GGA-PBEsol gives a two-dimensional crystal of S4 Se2 Ta3 (remark: doubtful: it includes the strain energy of another functional's geometry) a formation energy per atom of -1.01 eV/atom.
GGA-PBEsol predicts that Cs1 Lu1 O6 Ti2 in Amm2 (under 1.5 GPa) has an average electron effective mass of 1.78 m₀.
Experiment gives unstrained InSe (gamma (layered), R3m) a highest zone-centre phonon of 227 cm⁻¹ (Raman). PBE+D3(BJ) predicts that monoclinic InSe in C2/m (+1.5% uniaxial strain along [010]) (remark: without LO-TO splitting) has a highest phonon wavenumber at q = 0 (without LO–TO splitting) of 211 cm-1.
When CuH (P63mc) is measured, the volume is 8.36 Å³/atom (diffraction). GGA-PBE predicts that CuH in P63mc has an average volume per atom of 8.0 A^3/atom.
r²SCAN gives W3MoSe6Te2 in P3m1 (remark: doubtful: it includes the strain energy of another functional's geometry) a formation energy per atom of -0.48 eV/atom.
In the lab, unstrained Ti2O3 (corundum, R-3c) shows a band gap of 0.2 eV (optical conductivity). GGA-PBEsol gives titanium sesquioxide (Ti2O3) in R-3c (lattice parameters set to V2O3 values) a computed band-gap energy of 0.00 eV.
GGA-PBE predicts that Al2 Ga4 P3 Sb3 in P-4m2 (uniaxial strain ε = +2.4% along [110]) has a computed minimum direct band gap of 0.176 eV.
GGA-PBE predicts that C2 Pb1 Si1 in P63mc has an average volume per atom of 14.4 A^3/atom.
GGA-PBE predicts that Ir2 Sr1 in Fd-3m has a formation energy per atom of -0.26 eV/atom.
GGA-PBE predicts that In2GaN3 in I4/mmm (remark: doubtful: the gap is so narrow that the bands may be inverted) has an orientationally averaged effective hole mass (harmonic average) of 0.969 m₀.
r²SCAN predicts that Fe3 Li3 O8 Pd1 in R-3m ((0001)-plane biaxial strain: -1.6%) has a unit-cell parameter a of 5.833 Å, a cell length c of 14.64 Å, a D_calc of 4.883 g/cm3, a mean NN distance of 2.033 Å, a min. Li–1NN distance of 2.133 Å and a maximum first-shell bond length around lithium of 2.134 Å.
LDA gives B1 zinc(II) oxide a total energy with respect to the P42/mnm structure of 76.57 meV/atom.
PW91 predicts that Al4 Ni3 in C2/m has a D(E) averaged from about 0.2 eV below to about 0.2 eV above E_F of 0.505 states/eV per atom.
GGA-PBE gives Ge1 Mg2 O6 Sn1 in R3 an orientationally averaged effective hole mass (harmonic average) of 1.981 m₀.
GGA-PBE gives N2 Nb1 V1 in P3m1 (uniaxial strain ε = -1% along [1-100]) (remark: doubtful: the average over energy may be far from the value at the Fermi level itself, and can even change the other way) a D(E) averaged from about 0.2 eV below to about 0.2 eV above E_F of 0.548 states/eV per atom.
r2SCAN+D3(BJ) predicts that Mo1 S2 Se2 Ta1 in P-6m2 (remark: without LO-TO splitting) has a highest phonon wavenumber at q = 0 (without LO–TO splitting) of 400 cm-1.
GGA-PBE gives Ag3 Cu3 Sb1 Sn1 in Pmm2 (under 8 GPa) a computed band-gap energy of 0.00 eV.
GGA-PBEsol predicts that alpha-cesium chloride in Pm-3m has an energy difference ΔE vs. the rock salt (B1) structure of 12.01 meV/atom.
LDA gives Pb2HfZrO6 in P4/mmm a computed minimum direct band gap of 2.355 eV.
rSCAN gives zeta′-Ag2Ga (under 1.5 GPa) (remark: doubtful) an electronic density of states at the Fermi level N(E_F) of 0.340 states/eV per atom.
GGA-PBE predicts that FeSi-type RuSi in P213 (remark: doubtful: the gap is so narrow that the bands may be inverted) has an average electron effective mass of 1.00 m₀.
PBE+D3(BJ) gives Mg1 O2 Sn1 in P4mm (under 2 GPa) an average electron effective mass of 0.46 m₀.
LDA gives a two-dimensional crystal of Hf2 S8 Sn1 Zr1 (lattice parameters set to Hf2TiSnS8 values) a CBM depth below vacuum of 5.77 eV.
LAK gives Mo1 Re1 S4 in R3m a D(E) averaged from about 0.2 eV below to about 0.2 eV above E_F of 0.617 states/eV per atom.
GGA-PBE gives Fe1 Ge1 Ir1 V1 in F-43m (remark: not the ground state) a D_calc of 11.58 g/cm3, a mean NN distance of 2.587 Å, a unit-cell parameter a of 5.974 Å and a mean bond length between the Ir site and its 8 nearest neighbours of 2.587 Å.
MACE-MPA-0+D3(BJ) (machine-learned potential) predicts that ordered Ge0.5Si0.5N in R3m ((0001)-plane biaxial strain: +2%) has an average volume per atom of 13.4 A^3/atom.
GGA-PBEsol predicts that Al1 Ga1 O3 in R-3c has an average volume per atom of 9.2 A^3/atom.
GFN1-xTB (tight binding) gives Co1 Ni3 Si8 in I4/mmm an average volume per atom of 14.5 A^3/atom.
PET-MAD-S 1.6 (machine-learned potential) predicts that Os2AgZn4Ga in R-3m has a lowest zone-center optical phonon frequency (negative if imaginary) of 53.12 cm-1.
GGA-PBEsol predicts that K5LiSe3 in P-62m has a D_calc of 2.357 g/cm3, a mean NN distance of 2.912 Å, a unit-cell parameter a of 8.671 Å, a cell length c of 4.754 Å and a mean bond length between the Li site and its 3 nearest neighbours of 2.479 Å.
PBE+D3(BJ) predicts that B1 In1 N1 Sb1 in R3m has a formation energy per atom of 0.10 eV/atom.
LDA predicts that alpha-AgF2 in Pbca (+3% biaxial strain in the (001) plane, other dimensions held) has a D(E) averaged from about 0.4 eV below to about 0.4 eV above E_F of 0.487 states/eV per atom.